First-principles data

| Crystal | Symmetry | System | Functional | Remark | Result | lab value |
|---|---|---|---|---|---|---|
| skippenite (Bi2Se2Te) | #166 | - | rev-vdW-DF2 | - | calculated lowest direct band-gap energy E_dir 0.519 eV | Bi2Se2Te (alloy, R-3m): band gap = 0.25 eV (ARPES at 10-80 K) |
| TiRhGe | #194 | - | PET-OMAD-S (machine-learned potential) | - | polycrystalline shear modulus in the Voigt-Reuss-Hill approximation 43.92 GPa; Young's modulus E in the Hill approximation 121.7 GPa; elastic stiffness constant C11 303.3 GPa; elastic stiffness constant C12 162.2 GPa; elastic stiffness constant C13 110.8 GPa; elastic stiffness constant C33 240.5 GPa | - |
| hexagonal yttrium disilicide | - | +2.4% uniaxial strain along [1-100] | SevenNet-0 (machine-learned potential) | - | V/N 19.3 A^3/atom | unstrained YSi2 (P6/mmm): volume = 17.53 Å³/atom (diffraction) |
| Sc4Sb3Se | Pmm2 | - | hybrid DFT (HSE06) | - | lowest optical phonon frequency at Γ (imaginary shown as negative) 77.18 cm-1 | - |
| Zn3SSe2 | #156 | - | DFT (r2SCAN) | without LO-TO splitting | top zone-centre optical mode 331 cm-1 | - |
| BaSrPdAg | #216 | - | DFT (LDA) | - | V/N 26.6 A^3/atom | - |
| Mg3Cd3Se2Te4 | #156 | - | MACE-MPA-0 (machine-learned potential) | - | polycrystalline shear modulus in the Voigt-Reuss-Hill approximation 12.26 GPa; Young's modulus E in the Hill approximation 33.00 GPa; elastic stiffness constant C11 53.63 GPa; elastic stiffness constant C12 29.71 GPa; elastic stiffness constant C13 23.89 GPa; elastic stiffness constant C33 57.79 GPa | - |
| TiNbSi3C5 | P3m1 | - | SevenNet-0 (machine-learned potential) | - | V/N 11.7 A^3/atom | - |
| Ga3AlN3P | #156 | - | MN15-L | - | density of states within about 0.2 eV of the Fermi energy 0.040 states/eV per atom | - |
| Ni2GaSb | #187 | - | DFT (r2SCAN) | - | basal-plane resistivity due to electron-phonon scattering at room temperature 7.053 uOhm cm; c-axis ρ_e-ph at room temperature 17.83 uOhm cm; electron-phonon mass enhancement parameter λ 0.345; electron mean free path (EMFP) at room temperature 10.22 nm | - |
| In5GaAs6 | P31m | - | DFT (LDA) | doubtful: it includes the strain energy of another functional's geometry | formation energy -0.21 eV per atom | - |
| CdMoN2 | #186 | - | PET-OMat-S (machine-learned potential) | - | B_0 170 GPa | - |